DFT results

r2SCAN+U run on MgFeP2O7 [P-1, no. 2] finished: maximum spin moment within an atomic sphere = 3.37 μB
r2SCAN run on barium stannate [Pnma, no. 62] finished: modulus of rigidity (G) = 25.5 GPa, Young's modulus = 67.3 GPa, Poisson's ratio (μ) = 0.32, ρ = 5.52 g/cm³, bulk modulus = 56.9 GPa, universal anisotropic index = 1.7; vs measured: BaSnO3 (Pm-3m): Poisson's ratio 0.22 (ceramic, 298 K, 95% dense, derived from measured E and G); BaSnO3 (cubic perovskite, Pm-3m): density 7.23 g/cm³ (calculated from measured lattice constant), bulk modulus 176 GPa (powder, 300 K, high-pressure synchrotron x-ray diffraction); BaSnO3 (cubic, Pm-3m): shear modulus 99.9 GPa (ceramic), Young's modulus 244 GPa (ceramic, 298 K, about 95% dense)
r2SCAN run on BaSn2BrF5 [P4/nmm] finished: formation energy per atom = -2.78 eV/atom
r2SCAN run on TaMnRu2 [P4/mmm] finished: DOS at E_F = 0.41 per eV per atom
r2SCAN+rVV10 run on Ba5RhBr5 [C2/m, no. 12] finished: mean Bader atomic volume of barium = 30.7 Å^3, mean Bader atomic volume of rhodium = 48.2 Å^3, mean Bader atomic volume of bromine = 44.2 Å^3
HSE06 run on C2H4N4O [P21/c, no. 14] finished: calculated band gap = 5.39 eV
r2SCAN+rVV10 shifted to the HSE06 gap run on Cs2CaPuCl6 [Fm-3m, no. 225] finished: refractive index extrapolated to infinite wavelength = 1.80, ε_inf = 3.23, refractive index at 589 nm = 1.81, photon energy at which the direct absorption coefficient reaches 1 μm⁻¹ = 1.58 eV, calculated absorption threshold measured from the band-gap energy = 0.03 eV, photon energy at which the direct absorption coefficient reaches 10 μm⁻¹ = 3.24 eV
r2SCAN run on Co6Al19 [C2/m, no. 12] finished: formation energy per atom = -0.34 eV/atom
HSE06 run on C18H13N5 [P-1, no. 2] finished: calculated minimum direct energy gap = 1.48 eV, calculated E_gap with SO coupling = 1.49 eV
r2SCAN run on SmAgS2 [P43212, no. 96] finished: V_zz(Ag) = -13.1 ×10²¹ V/m², EFG asymmetry parameter η at the Ag site = 0.77
HSE06 run on MnAl2WO8 [Cmmm, no. 65] finished: calculated minimum direct energy gap = 2.32 eV, calculated E_gap with SO coupling = 2.32 eV
r2SCAN+rVV10 run on Th5Sb4As [R-3m, no. 166] finished: 6d-projected local density of states at the Fermi level per eV per thorium atom = 0.80, 5f-projected local density of states at the Fermi level per eV per thorium atom = 0.43, 5s-projected local density of states at the Fermi level per eV per antimony atom = 0.006, 5p-projected local density of states at the Fermi level per eV per antimony atom = 0.10, 4s-projected local density of states at the Fermi level per eV per arsenic atom = 0.006, 4p-projected local density of states at the Fermi level per eV per arsenic atom = 0.071
r2SCAN run on BaZn2GaAl [I4mm, no. 107] finished: Ba 5p electron count per atom (filled states) = 6.0, occupied Ba 5p band centre relative to E_F = -13.22 eV, Zn 3d electron count per atom (filled states) = 10, occupied Zn 3d band centre relative to E_F = -7.26 eV, Ga 4s electron count per atom (filled states) = 1.5, occupied Ga 4s band centre relative to E_F = -6.07 eV
r2SCAN run on Ti5In2Al [I4/mmm, no. 139] finished: magnetization M = 0.00 μ_B/atom
r2SCAN run on KCaBeF5 [C2/c] finished: calculated minimum direct energy gap = 7.78 eV
r2SCAN run on Ba2Pd2Zn [Immm, no. 71] finished: V_zz(Ba) = 7.90 ×10²¹ V/m², EFG asymmetry parameter η at the Ba site = 0.70, unsigned quadrupole coupling constant (QCC) of Ba = 45.1 MHz, highest nuclear quadrupole resonance frequency of barium = 24.3 MHz, V_zz(Pd) = 10.5 ×10²¹ V/m², EFG asymmetry parameter η at the Pd site = 0.70
r2SCAN run on Hf2SnP [P63/mmc, no. 194] finished: bare intraband plasma frequency ħω_p = 4.26 eV, smallest principal Drude plasma energy ħω_p = 4.08 eV, energy of the lowest plasmon mode = 17.86 eV, solar energy absorption of an opaque layer = 46 %, luminous transmittance of a 10 nm thick film = 25 %, hyperbolic bandwidth = 0.00 eV
r2SCAN run on ScZrCoPt [F-43m] finished: mean Bader atomic volume of scandium = 10.3 Å^3, mean Bader atomic volume of zirconium = 13.9 Å^3, mean Bader atomic volume of cobalt = 18.1 Å^3, mean Bader atomic volume of platinum = 27.1 Å^3
r2SCAN run on SrCu2Sn2 [P4/nmm, no. 129] finished: ρ = 6.80 g/cm³
r2SCAN run on Sc6CoBi2 [P-62m] finished: mean Bader atomic volume of scandium = 14.4 Å^3, mean Bader atomic volume of cobalt = 36.4 Å^3, mean Bader atomic volume of bismuth = 41.3 Å^3
r2SCAN+rVV10 run on Rb3Sc2PuS6 [C2/m] finished: spin splitting between the valence band edges = 1.38 eV, opposite-spin conduction band edge above the CBM = 0.19 eV
r2SCAN run on RhPdCuIn [F-43m] finished: single-crystal elastic constant C11 = 212 GPa, single-crystal elastic constant C12 = 151 GPa, single-crystal elastic constant C44 = 91.1 GPa
r2SCAN run on Ba3Au8Ga3 [C2/m, no. 12] finished: DOS at E_F = 0.49 per eV per atom
r2SCAN+rVV10 run on C4H5N5O4 [Pc, no. 7] finished: b-axis electron effective mass = 3.4 mₑ, electron effective mass at 17° from [101] = 4.0 mₑ, electron effective mass at 13° from [10−1] = 18 mₑ
r2SCAN run on PbAl2S4 [Cccm, no. 66] finished: formation energy per atom = -1.12 eV/atom
r2SCAN run on W2Ru5Ir [I4/mmm, no. 139] finished: volume-normalised absorption cross-section of a small spherical particle in water over 400–700 nm = 7.2 μm²/μm³, volume-normalised absorption cross-section of a small spherical particle in water over 700–1350 nm = 2.6 μm²/μm³
r2SCAN+rVV10 run on Sr2AuP [R-3m, no. 166] finished: V/N = 30.8 Å³/atom
r2SCAN run on Sc4RhPd5 [C2/m] finished: V_zz(Rh) = -12.0 ×10²¹ V/m², EFG asymmetry parameter η at the Rh site = 0.96
r2SCAN run on CaScGa2Al2 [P-3m1, no. 164] finished: calculated band gap = 0.00 eV
r2SCAN run on Bi2(SeO4)(TeO3)2 [C2/c, no. 15] finished: Bi 6s electron count per atom (filled states) = 1.8, mean energy of the filled bismuth 6s states measured from the valence band edge = -7.68 eV, Bi 6p electron count per atom (filled states) = 1.3, mean energy of the filled bismuth 6p states measured from the valence band edge = -3.50 eV, Te 5s electron count per atom (filled states) = 1.4, mean energy of the filled tellurium 5s states measured from the valence band edge = -7.69 eV
r2SCAN+rVV10 run on K6Sn3As5 [Pmmn, no. 59] finished: shortest Sn–As distance = 2.60 angstrom, shortest K–As distance = 3.27 angstrom
r2SCAN run on Rh4Pt3 [Imm2, no. 44] finished: single-crystal elastic constant C44 = 147 GPa, single-crystal elastic constant C55 = 93.1 GPa, single-crystal elastic constant C66 = 150 GPa